First-principles data

* La2CuAl (space group P4/mmm), uniaxial [001] strain of -0.5%: DFT (PBE) lattice constant a 3.675 Å, lattice constant c 7.693 Å, density 5.888 g/cm³, mean distance to the nearest neighbour 3.213 Å, shortest distance from La to its first shell of neighbours 3.192 Å, longest distance from La to its first shell of neighbours 3.983 Å
* InCu3O2 (space group R-3m): MACE-MPA-0 (machine-learned potential) (remark: doubtful: it relaxed to a cell whose proportions differ from the given one's by over 8%) lowest optical phonon at the zone centre (negative if imaginary) 37.46 cm⁻¹
* 18H-SiC (space group P3m1): DFT (PBE) (remark: doubtful: it includes the strain energy of another functional's geometry) energy of formation -0.27 eV per atom [experiment: SiC (phase not stated): formation enthalpy = -65.3 kJ/mol (298 K)]
* Li3PS2Se2 (space group Fmm2): DFT (r2SCAN) lowest optical phonon at the zone centre (negative if imaginary) 39.07 cm⁻¹
* MnFe2 (space group C2/m), uniaxial [001] strain of +1.2%: MACE-MPA-0 (machine-learned potential) volume 10.7 Å³ per atom
* GeO2 (space group I4_1/amd): DFT (PBEsol) volume 10.5 Å³ per atom [experiment: GeO2 (P42/mnm): volume = 9.21 Å³/atom (diffraction)]
* NbIrGe (space group Pnma): MACE-MPA-0 (machine-learned potential) volume 15.7 Å³ per atom [experiment: volume = 15.52 Å³/atom (diffraction)]
* Ag2In2Bi (space group Cm): AM05 density of states within about 0.2 eV of the Fermi level 0.395 states/eV per atom
* CoAgSn2 (space group P-3m1): DFT (r2SCAN) density of states within about 0.2 eV of the Fermi level 0.590 states/eV per atom, mean Fermi velocity 5.833 10⁵ m/s
* SrAg2Si2 (space group I4/mmm), +3% (001) biaxial strain: PBE+D3 density of states within about 0.2 eV of the Fermi level 0.319 states/eV per atom, mean in-plane stress, positive in tension 2.906 GPa
* Hf2TiCrN4 (space group P2/m), +3% (100) biaxial strain, out-of-plane dimension fixed: DFT (PBEsol) density of states within about 0.2 eV of the Fermi level 0.536 states/eV per atom, spin polarisation near the Fermi level 8.91 %, largest spin moment on one atom 1.828 μB
* CdSn2ZnO4 (space group P4mm), pressure: 6 GPa: SevenNet-0+D3(BJ) (machine-learned potential) volume 13.7 Å³ per atom
* CdSnO2 (space group P4mm): rVV10 (remark: without LO-TO splitting) top optical phonon 457 cm⁻¹
* WZ InP: DFT (PBE) volume 26.4 Å³ per atom [experiment: InP (F-43m): volume = 25.27 Å³/atom (diffraction)]
* Hf2Ti7 (space group Amm2): WC density of states within about 0.2 eV of the Fermi level 0.918 states/eV per atom
* CdHgZn2Te4 (space group Cm), +3% uniaxial strain along [010], other dimensions held: DFT (PBE) calculated smallest direct gap 0.215 eV
* Sc2GaAlO6 (space group P-6m2): DFT (PBE) hole mass (harmonic mean over directions) 1.163 m_e
* Pt3PdGe2Si2 (space group Pm), at 8 GPa: DFT (r2SCAN) longest distance from Si to its first shell of neighbours 2.579 Å, change in volume -4.252 %
* MgZnO2 (space group Cm), +1.5% uniaxial strain along [100]: PBE0@PBE calculated smallest direct gap 4.302 eV [experiment: MgZnO2 (alloy, P63mc): band gap = 4.5 eV (film)]
* corundum-type Ga2O3, +1.5% (0001) biaxial strain: DFT (PBEsol) lattice constant a 5.080 Å, lattice constant c 13.30 Å, density 6.283 g/cm³, mean distance to the nearest neighbour 1.948 Å, shortest distance from Ga to its first shell of neighbours 1.948 Å, longest distance from Ga to its first shell of neighbours 2.092 Å [experiment: unstrained Ga2O3 (R-3c): a = 4.981, c = 13.433 Å (295 K, powder X-ray diffraction); unstrained Ga2O3 (α, R-3c): density = 6.44 g/cm³ (X-ray density)]
* LaCu2 (space group P6/mmm): PET-OMat-S (machine-learned potential) volume 20.7 Å³ per atom [experiment: volume = 20.81 Å³/atom (diffraction)]
* LiOH (space group P4/nmm), -1% biaxial strain in the (001) plane: PET-OMat-S+D3(BJ) (machine-learned potential) volume 8.3 Å³ per atom [experiment: unstrained LiOH (P4/nmm): volume = 9.08 Å³/atom (diffraction)]
* ScAl2BN4 (space group Pm): LAK calculated band gap 3.86 eV
* RbSn2As3O12 (space group R-3), at the lattice parameters of RbSn2P3O12: PBEsol+D3 mean electron mass 0.42 electron masses
* CoCu (space group Cmme): EAM (force field) volume 11.7 Å³ per atom
* Ge5Si3 (space group P3m1): GFN1-xTB (tight binding) volume 23.4 Å³ per atom
* Ag2Hg (space group P6/mmm): PBE+D3(BJ) density of states within about 0.2 eV of the Fermi level 0.322 states/eV per atom, shear modulus (Hill average) 15.30 GPa, Young's modulus (Hill average) 43.44 GPa, elastic constant C11 127.7 GPa, elastic constant C12 88.72 GPa, elastic constant C13 49.90 GPa
* Ba6SnSiO10 (space group I-42m): HSE06@PBE calculated band gap 3.47 eV
* Nb2ZrMoO8 (space group Pmm2), uniaxial [010] strain of -3%: MACE-MPA-0 (machine-learned potential) energy relative to the unstrained cell 5.330 meV/atom, uniaxial stress, positive in tension -5.007 GPa
* GeSb2S4, 2D sheet: rev-vdW-DF2 (remark: doubtful) electron affinity 5.15 eV
* VO (space group I4/mmm), [110], [001] shear strain component = +3.6%: DFT-LDA net moment 0.00 μB per atom
* Mn2BiAs (space group P-6m2): DFT (r2SCAN) (remark: doubtful: it includes the strain energy of another functional's geometry) energy of formation -0.12 eV per atom